Compound  Symmetry  System  Method  Result  experiment
germanium dioxide  Pbca, No. 61  -  PET-OMAD-S (machine-learned potential)  mean atomic volume 10 Å³ per atom  GeO2 (P42/mnm): volume = 9.23 Å³/atom (diffraction)
Ga<sub>3</sub>InN<sub>4</sub>  R3m, No. 160  same cell size and shape as InAl<sub>3</sub>N<sub>4</sub>  PET-OMAD-S (machine-learned potential)  elastic stiffness constant C<sub>44</sub> 63.33 GPa; Poisson's ratio ν<sub>H</sub> in the Hill approximation 0.331; longitudinal sound speed in the polycrystalline material 6.846 km/s; aggregate shear-wave velocity V<sub>S</sub> 3.438 km/s; θ<sub>D</sub> from elastic constants 506.0 K  -
Zn<sub>4</sub>Mg<sub>2</sub>Se<sub>5</sub>Te  Cm, No. 8  biaxial ε<sub>∥</sub> = +1%, (100) plane  HSE06  calculated lowest direct band-gap energy E<sub>dir</sub> 2.045 eV; strain-induced change in total energy 1.481 meV atom⁻¹; half-trace of the in-plane stress tensor (compression negative) 1.039 GPa  -
SnFe<sub>6</sub>Si  P4/mmm, No. 123  ε_[110] = +1.2%, uniaxial  MACE-MPA-0 (machine-learned potential)  strain-induced change in total energy 0.517 meV atom⁻¹; σ (uniaxial, tension positive) 1.091 GPa  -
Al<sub>2</sub>PtIrMg<sub>4</sub>  P-6m2, No. 187  biaxial ε<sub>∥</sub> = -2%, (0001) plane  PET-OMAD-S (machine-learned potential)  strain-induced change in total energy 9.917 meV atom⁻¹; half-trace of the in-plane stress tensor (compression negative) -4.676 GPa  -
hafnium silicon telluride  P4/nmm, No. 129  same cell size and shape as HfSiSe  PBEsol  elastic stiffness constant C<sub>33</sub> 236.3 GPa; elastic stiffness constant C<sub>44</sub> 136.6 GPa; Poisson's ratio ν<sub>H</sub> in the Hill approximation 0.255; longitudinal sound speed in the polycrystalline material 5.540 km/s; aggregate shear-wave velocity V<sub>S</sub> 3.178 km/s; θ<sub>D</sub> from elastic constants 403.6 K  -
RuMo  R-3m, No. 166  same cell size and shape as MoAg  HSE06  mean density of states in a window of roughly ±0.2 eV centred on E<sub>F</sub> 0.789 states/eV per atom; average band velocity magnitude at E<sub>F</sub> 7.181 10⁵ m/s  -
cadmium cyanamide  R-3m, No. 166  biaxial ε<sub>∥</sub> = -0.8%, (0001) plane  PBEsol  calculated bandgap energy 2.2 eV  -
AlNbTi<sub>2</sub>  P4/mmm, No. 123  -  r2SCAN  mean density of states in a window of roughly ±0.2 eV centred on E<sub>F</sub> 0.997 states/eV per atom; average band velocity magnitude at E<sub>F</sub> 3.589 10⁵ m/s; Voigt–Reuss–Hill shear modulus 53.55 GPa; VRH Young's modulus 140.9 GPa; elastic stiffness constant C<sub>11</sub> 168.6 GPa; elastic stiffness constant C<sub>12</sub> 125.7 GPa  -
GeSi<sub>6</sub>C<sub>3</sub>  R3m, No. 160  at 4.5 GPa  HSE06  calculated bandgap energy 0.0 eV  -
hcp iron  P6<sub>3</sub>/mmc, No. 194  collinear up-up-down state  PBEsol  net magnetization 0.0 μ_B/atom  Fe (α, bcc): saturation moment per atom = 2.2 μB (low temperature)
alpha-zinc pyrovanadate  -  at 3 GPa  PBEsol  mean atomic volume 12 Å³ per atom  Zn2V2O7 (C2/m) at ambient pressure: volume = 12.71 Å³/atom (diffraction)